Task: estimate the PET-OMAD-S (machine-learned potential) result for antifluorite lithium telluride [Fm-3m].
Answer: longitudinal sound velocity vl (polycrystalline) 3.700 km/s, polycrystalline transverse sound velocity 2.093 km/s and Debye temperature (elastic) 246.1 K

Task: estimate the rSCAN result for TiSiC2 [P-4m2] (-2% (110) biaxial strain).
Answer: conduction-band effective mass 0.53 m0

Q: What does DFT (PBEsol) give for Ba [Fm-3m]?
A: The atomic volume is 58.2 Å³ per atom.
Experiment gives Ba (Im-3m) a volume of 62.50 Å³/atom (5 K, diffraction).

Task: estimate the DFT (PBEsol) result for CdAuSn [P63/mmc].
Answer: E_form -0.04 eV atom⁻¹

Q: What does PET-OMAD-S (machine-learned potential) give for In2AlP2As [I-4m2]?
A: The modulus of rigidity (Hill average) is 30.66 GPa, the polycrystalline Young's modulus (Hill) is 79.68 GPa, the C11 is 115.3 GPa, the C12 is 31.71 GPa, the C13 is 52.54 GPa and the C33 is 92.04 GPa.

Task: estimate the DFT (r2SCAN) result for NaCl-type indium monotelluride (at 2 GPa).
Answer: total EPC strength λ 0.656 and electronic mean free path at T = 300 K 6.674 nm
As measured, InTe (Fm-3m) at ambient pressure has an electron–phonon coupling constant of 0.78 (polycrystal, by McMillan's formula, McMillan equation from Tc and calorimetric Debye temperature).

Q: What does PET-OMat-S (machine-learned potential) give for YAuGa [P63/mmc]?
A: The E_form is -0.81 eV atom⁻¹.

Task: estimate the DFT (r2SCAN) result for C40 vanadium disilicide.
Answer: electronic density of states near the Fermi level (within about 0.2 eV) 0.548 states/eV per atom

Q: What does DFT (r2SCAN) give for rock salt quicklime [Fm-3m] (at 4 GPa)?
A: The conduction-band effective mass is 0.55 m0.
Measurements on CaO (phase not stated) at ambient pressure find an electron mass of 0.5 m_e (700 K, Hall mobility).

Q: What does DFT (r2SCAN) give for Nb2AsP [P-6m2]?
A: The C13 is 138.4 GPa, the C33 is 381.3 GPa, the C44 is 176.8 GPa, the direction-averaged Drude plasma frequency is 2.029 eV, the basal-plane Drude plasma energy ħω_p is 1.720 eV and the Drude ħω_p (c-axis component) is 2.537 eV.

Task: estimate the DFT (PBEsol) result for RuRh3 [Pm-3m].
Answer: longitudinal sound velocity vl (polycrystalline) 6.679 km/s, polycrystalline transverse sound velocity 3.879 km/s and Debye temperature (elastic) 538.5 K
As measured, Rh0.75Ru0.25 (alloy, Fm-3m) has a Debye temperature of 396.9 K (calorimetric, from 1.4 to 4.2 K data, low-temperature specific heat).

Q: What does DFT (PBEsol) give for Li8TeO3 [Pm-3m]?
A: The direction-averaged optical dielectric constant is 3.863, the zero-frequency electronic refractive index (directional average) is 1.965 and the ne − no is 0.000.